DFT results

With r2SCAN, we obtain for sodium lithium cobalt oxide (Na4LiCoO4) [Pmn21, No. 31] a net spin moment of 0.00 μ_B/atom.

Calculations on magnesium mercury telluride (MgHgTe2) [R3m, No. 160] with LDA yield a cell volume per atom of 33.0 Å³/atom.

Calculations on tungsten disulphide [P21/c, No. 14] (-3% uniaxial strain along [001]) with r2SCAN yield a density of electronic states g(E) within roughly 0.4 eV on either side of the Fermi level of 0.215 states/eV per atom.

In experiments on CdZn3O4 (alloy, P63mc), the band gap is 2.46 eV (film, near-band-edge luminescence). Calculations on cadmium zinc oxide (CdZn3O4) [P1, No. 1] with WC yield a computed band gap of 0.39 eV.

Calculations on nickel monosilicide [Pmmn, No. 59] (+1.2% uniaxial strain along [010]) with r2SCAN yield a density of electronic states g(E) within roughly 0.2 eV on either side of the Fermi level of 0.256 states/eV per atom, an average vF of 6.011 10⁵ m/s, an elastic strain energy of 0.516 meV/atom and a σ_uniaxial (tensile > 0) of 0.955 GPa.

With PBE+D3(BJ), we obtain for hafnium zirconium sulfide (Hf2ZrS6) [P-3m1, No. 164] (-0.75% uniaxial strain along [1-100]) an elastic strain energy of 0.520 meV/atom and a σ_uniaxial (tensile > 0) of -1.022 GPa.

Calculations on HfTiVN3 [I4mm] with optB88-vdW yield a density of electronic states g(E) within roughly 0.2 eV on either side of the Fermi level of 0.509 states/eV per atom.

Calculations on Ga2Al2SbAs3 [P-4m2, No. 115] with PET-OMAD-S (machine-learned potential) yield a cell volume per atom of 24.3 Å³/atom.